Simulation summary

Crystal; Symmetry; Case; Theory; Remark; Result; experimental value
NaCu3O2; R-3m; -; MACE-MPA-0 (machine-learned potential); -; "elastic constant C44 5.95 GPa; Poisson's ratio (Hill average) 0.458; longitudinal speed of sound in a polycrystal 4.147 km/s; transverse speed of sound in a polycrystal 1.155 km/s; elastic Debye temperature 159.8 K"; -
Mo2S3Se; P3m1; -3% uniaxial strain along [0001], other dimensions held; PBE+D3(BJ); -; mean electron effective mass 0.55 electron masses; -
In1 N6 Sc4 Y1; Cm; +1% biaxial strain in the (100) plane; PET-OMAD-S (machine-learned potential); -; volume 12.1 Å³ per atom; -
ordered SrZr0.5Ti0.5O3; I4/m; -; DFT (PBEsol); -; volume 12.8 Å³ per atom; -
FeCoB2; I-4m2; +1% uniaxial strain along [100]; MACE-MPA-0 (machine-learned potential); -; volume 7.8 Å³ per atom; -
B1 Ga1 O2 S1; Ima2; +1.2% shear strain between [010] and [001]; HSE06@PBE; -; computed band gap 2.69 eV; -
S1 Te1 W1; -; atomically thin sheet, -1% biaxial strain in its plane; PBE0@PBE; -; computed band gap 2.50 eV; -
GeSb2Te4; I-4m2; at 1 GPa; DFT (PBEsol); -; "lattice constant a 5.981 Å; lattice constant c 11.78 Å; density 6.516 g/cm³; mean distance to the nearest neighbour 2.946 Å; shortest distance from Sb to its first shell of neighbours 2.991 Å; longest distance from Sb to its first shell of neighbours 3.040 Å"; GeSb2Te4 (stable, layered, R-3m) at ambient pressure: density 6.467 g/cm³ (calculated from lattice parameters)
Hf1 O2; Pca21; +1% uniaxial strain along [100]; DFT-LDA; -; "energy relative to the unstrained cell 1.130 meV/atom; uniaxial stress, positive in tension 3.425 GPa"; -
In2AlN3; R3; -; DFT (PBE); -; "density 5.873 g/cm³; mean distance to the nearest neighbour 2.010 Å; lattice constant a 5.919 Å; lattice constant c 16.70 Å; mean distance from the In site to its 4 nearest neighbours 2.169 Å"; -
SnSiO4; Imm2; -; SevenNet-0+D3(BJ) (machine-learned potential); -; volume 21.2 Å³ per atom; -
Al1 N2 Y1; P3m1; -; DFT (PBEsol); -; elastic Debye temperature 439.3 K; -
Ge3Si7; Cm; +2% biaxial strain in the (100) plane, other dimensions held; PBE0@PBE; -; computed smallest direct gap 2.098 eV; -
rocksalt InN; Fm-3m; -; DFT (PBE); doubtful: the gap is so narrow that the bands may be crossed or inverted; computed smallest direct gap 0.909 eV; InN (P63mc): band gap 0.7 eV (photoluminescence)
RuAgO3; Fd-3m; +0.5% uniaxial strain along [111]; DFT-LDA; -; volume 12.1 Å³ per atom; -
Sc2TlPAs2; P-6m2; -; WC; -; density of states within about 0.2 eV of the Fermi level 0.324 states/eV per atom; -
ordered YIn0.5Ga0.5O3; P-6m2; -1% uniaxial strain along [1-100]; WC; -; mean electron effective mass 0.37 electron masses; -
ZrAl2Sn; Pmm2; +2% uniaxial strain along [100], other dimensions held; PET-OMat-S (machine-learned potential); -; "energy relative to the unstrained cell 3.907 meV/atom; uniaxial stress, positive in tension 2.677 GPa"; -
Al1 Ba2 O6 Ta1; Fm-3m; -; DFT (PBEsol); -; formation energy -3.08 eV per atom; -
CaAl2Si2-type BaMg2As2; -; -; DFT (PBE); -; "lowest optical phonon at the zone centre (negative if imaginary) 85.89 cm⁻¹; mean electronic relative permittivity 9.310; long-wavelength refractive index (mean over directions) 3.051"; -
ordered Mg0.5Zn0.5O; R-3m; -; PBE+D3(BJ); -; computed band gap 2.62 eV; Mg0.5Zn0.5O (alloy): band gap 4.5 eV (film)
Al3 Cu2; P-3m1; -; DFT (PBEsol); -; computed band gap 0.00 eV; -
MgGeN2; R3m; -; DFT-LDA; -; computed band gap 0.41 eV; MgGeN2 (Pna21): band gap 4.28 eV (film, optical transmittance)
Al1 P3 Sc2; P-6m2; at 10 GPa; WC; -; density of states within about 0.2 eV of the Fermi level 0.196 states/eV per atom; -
γ-Si3N4; Fd-3m; -; HSE06@PBE; -; computed band gap 4.66 eV; band gap 4.8 eV (c (cubic))
wurtzite MgO; P63mc; +3% biaxial strain in the (11-20) plane, other dimensions held; DFT (PBEsol); -; "lowest optical phonon at the zone centre (negative if imaginary) 183.2 cm⁻¹; mean electronic relative permittivity 3.060"; unstrained MgO (Fm-3m): electronic permittivity 3.01 (295 K, from oscillator fit to reflectance, infrared reflectance)
corundum-type Mg4Ta2O9; -; +2.4% biaxial strain in the (11-20) plane; MACE-MPA-0 (machine-learned potential); -; volume 11.5 Å³ per atom; unstrained Mg4Ta2O9 (P-3c1): volume 10.82 Å³/atom (diffraction)
Al2 B1 In1 P4; P3m1; -0.75% uniaxial strain along [0001]; r2SCAN meta-GGA; -; volume 19.5 Å³ per atom; -
Ag2 Ni1 Sn1; Pmmn; at 10 GPa; TPSS; -; density of states within about 0.2 eV of the Fermi level 0.373 states/eV per atom; -
Al2 Gd1 O6 Yb1; P-3m1; at 5 GPa; DFT (PBEsol); -; change in volume -2.501 %; -
ordered In0.5Ga0.5N; P4/mmm; at 5 GPa; DFT (PBEsol); doubtful; density of states within about 0.2 eV of the Fermi level 0.095 states/eV per atom; -
Ca1 Hg1 La4 Se8; I-4; -; HSE06 hybrid DFT; -; computed band gap 1.18 eV; -